Simulation summary

According to DFT (PBE), Ag₄BrCl₃ (space group Pm-3m) has a density ρ of 5.630 g/cm3, a mean NN distance of 2.835 Å, a lattice parameter a of 5.669 Å, an average distance d_avg from Cl to the 6 nearest atoms of 2.835 Å and an average distance d_avg from Br to the 6 nearest atoms of 2.835 Å.
According to revPBE, the (11-20) surface plane of CdZnSSe (space group P3m1) (6.2 Å thick film) (remark: doubtful: it includes the strain energy of another functional's geometry) has an E_surf of 0.23 J m-2.
According to DFT-LDA, the (110) surface of BeZnO2 (space group I-42d) (4.5 Å film) has a CBM depth below vacuum of 3.86 eV.
According to DFT (PBE), the (10-10) surface of wurtzite GaN (space group P63mc) (5.6 Å film) has an E_surf of 1.40 J m-2.
At the DFT-LDA level, L12-ordered NiPd₃ (remark: doubtful: it includes the strain energy of another functional's geometry) shows an enthalpy of mixing ΔH_mix with respect to pure Fm-3m nickel and Fm-3m palladium of 37.64 meV per atom.
At the DFT (PBE) level, a nanosheet of Sb₃GaSe₄Te₂ shows a theoretical largest energy gap near the Fermi level of 0.470 eV and a theoretical energy of the lowest unoccupied state relative to the highest occupied state of 0.470 eV.
At the r²SCAN+D3(BJ) level, tolbachite (CuCl₂) (space group C2/m) shows a V/N of 21.4 Å^3/atom. As measured, it has a volume of 21.92 Å³/atom (diffraction).
At the DFT (PBE) level, the magnesium zinc tin oxide MgZnSn₂O₆ (space group R3) shows a theoretical largest energy gap near the Fermi level of 1.821 eV and a theoretical energy of the lowest unoccupied state relative to the highest occupied state of 1.821 eV.
At the DFT (PBEsol) level, ThCoPb (space group P-62m) shows a formation enthalpy of -0.30 eV/atom.
According to DFT (PBE), the point defect Ge_Sb in rhombohedral Sb (3.12% Ge doping) has a lattice parameter a of 4.343 Å, a unit-cell parameter c of 11.55 Å, an average bond length at the dopant site (3 nearest neighbors) of 2.803 Å and a relative variation of the volume per atom of -1.035 %.
At the DFT (PBEsol) level, the (001) surface of CaBi2 (space group Cmcm) (11.3 Å film) shows an E_surf of 0.64 J m-2.
At the DFT (PBEsol) level, the bismuth indium oxide BiInO₃ (space group Pnma) shows a theoretical smallest valence-to-conduction band gap at the same k-point of 2.249 eV.
According to DFT (PBE), the cobalt nickel silicide CoNiSi₄ (space group Pmmn) has a lattice parameter a of 3.795 Å, a lattice parameter b of 5.388 Å and a unit-cell parameter c of 7.624 Å.
According to DFT (PBEsol), the (110) surface plane of rock-salt PbTe (space group Fm-3m) (13.6 Å thick film) has a mean NN distance of 3.065 Å, a film thickness (nucleus to nucleus) of 11.66 Å and a minimum atomic pair distance r_min of 3.042 Å.
According to DFT (PBEsol), the (001) surface plane of NaCl-type InP (13.8 Å thick film) has a DOS near EF (about ±0.2 eV) of 0.584 states/eV per atom.
At the BLYP level, Cd₄Te₃Se (space group P-43m) shows a formation enthalpy of -0.53 eV/atom.
According to DFT-LDA, the (110) surface plane of rutile-type SiO₂ (11.9 Å thick film) (remark: doubtful: it includes the strain energy of another functional's geometry) has an E_surf of 1.58 J m-2. Measurements on SiO2 (amorphous) find a mean surface energy of 0.259 J/m² (296 K, surface in air, HF solution calorimetry).
At the DFT-LDA level, GeSb₂S₂Te₂ (space group R3m) shows a formation enthalpy of -0.19 eV/atom.
According to revPBE, the (100) surface plane of FeB-type YPt (10.4 Å thick film) (remark: doubtful: it includes the strain energy of another functional's geometry) has an E_surf of 1.17 J m-2.
According to EAM (force field), intermetallic FeCo₂NiPd₄ (space group Pm) has a G_Hill of 54.28 GPa, a VRH-averaged elastic modulus E of 147.9 GPa, a highest Γ-point phonon frequency of the simulation cell of 261.8 1/cm and a mixing enthalpy with respect to Pm FeCo₂Ni₅ and Pm FeCo₂Pd₅ of 26.18 meV per atom.
According to DFT (PBEsol), the point defect Sn_Al (site 3 of 5) in intermetallic AgAl₄ (space group P-6m2) (1 of 32 replaced) has a DOS near EF (about ±0.4 eV) of 0.384 states/eV per atom.
At the DFT (PBE) level, WC-type ZrS (remark: doubtful: differences from other cells or methods may come from unequal k-meshes, smearings or other settings) shows a stiffness matrix element C44 of 129.4 GPa.
At the DFT (PBEsol) level, PbCd₅Se₂S₃Te (space group Cm) shows a formation enthalpy of -0.47 eV/atom.
According to DFT (PBEsol), the (11-20) surface plane of barium hafnium nitride BaHfN₂ (space group R3m) (5.5 Å thick film) has a mean NN distance of 2.121 Å, a film thickness (nucleus to nucleus) of 4.272 Å and a minimum atomic pair distance r_min of 1.942 Å.
At the HSE06@PBE level, the (110) surface plane of gallium phosphide GaP (9.7 Å thick film) shows a theoretical band-gap energy of 1.68 eV. When bulk GaP (zincblende, F-43m) is measured, the band gap is 2.25 eV (indirect).
At the HSEsol level, the (11-20) surface of InGaAlAs3 (space group P3m1) (10.3 Å film) shows an ionization potential (IP) of 5.53 eV.
According to PBE+D3(BJ), the (11-20) surface plane of Ga₂Al₂As₃Sb (space group R3m) (10.2 Å thick film) has an ionization potential (IP) of 4.89 eV.
According to DFT (PBE), the (110) surface plane of 3C-SiC (space group F-43m) (H-terminated 12.3 Å slab) has a CBM depth below vacuum of 3.27 eV.
According to DFT (PBE), the point defect Ti_Al⁰ (site 1 of 3) in ZrGa2-type TiAl₂ (calculated in a cell of 36 atoms) has an average outward movement of the atoms coordinating the defect site of -0.001 Å and a maximum change in position of a host atom of 0.056 Å.
At the PET-MAD-S 1.6 (machine-learned potential) level, the (11-20) surface of wurtzite ZnS (space group P63mc) (5.8 Å film) shows an E_surf of 0.54 J m-2.
According to PBE+D3, the (010) surface plane of Hg₆SeTe₅ (space group Cm) (20.5 Å thick film) has an ionization potential (IP) of 4.73 eV.
At the DFT (PBE) level, the (100) surface plane of rutile-type IrO₂ (4.5 Å thick film) shows a vacuum work function of 6.06 eV.